dhcp palladium was studied in PET-MAD-S 1.6 (machine-learned potential), where its volume equals 14.9 Å^3/atom. In experiments on Pd (Fm-3m), the volume is 14.71 Å³/atom (diffraction).
WNb$_4$ (C2/m, #12) was studied in r²SCAN+SOC, where its volume equals 17.5 Å^3/atom.
W$_2$Al (I4/mmm, #139) was studied in DFT-PBEsol, where its volume equals 15.4 Å^3/atom.
Within r²SCAN+rVV10, ZrPdSn (P6$_3$/mmc, #194) is found to have a volume of 19.1 Å^3/atom. In experiments on ZrPdSn (F-43m), the volume is 21.05 Å³/atom (diffraction).
Within MACE-MPA-0 (machine-learned potential), La1 Mg1 Pt2 Sc2 (C2/m) is found to have a volume of 22.2 Å^3/atom.
Within DFT-PBEsol, ScZnAlO$_4$ (R3m, #160) ([0001] axis strained uniaxially by -3.6%) is found to have a volume of 10.7 Å^3/atom.
Au$_2$ZnAsS$_4$ (I-42m, #121) was studied in PET-OMAD-S (machine-learned potential), where its volume equals 21.4 Å^3/atom.
ordered Mg$_{0.5}$Cd$_{0.5}$Te$_{0.25}$S$_{0.75}$ (Pm, #6) was studied in DFT-PBEsol (remark: doubtful: it relaxed to a cell whose proportions differ from the given one's by over 8%), where its volume equals 26.6 Å^3/atom.
Within GFN1-xTB (tight binding), beta-CdAg$_2$I$_4$ (I-42m, #121) is found to have a volume of 37.8 Å^3/atom.
In$_4$GeS$_3$ (I4/mmm, #139) was studied in PET-MAD-S 1.6 (machine-learned potential), where its volume equals 22.1 Å^3/atom.
Ta$_8$Si$_3$C (P-3m1, #164) was studied in SevenNet-l3i5 (machine-learned potential), where its volume equals 16.9 Å^3/atom.
Within r²SCAN+D3(BJ), bismuth oxyiodide (C2/m, #12) is found to have a volume of 26.8 Å^3/atom. In the lab, BiOI (P4/nmm) shows a volume of 24.16 Å³/atom (diffraction).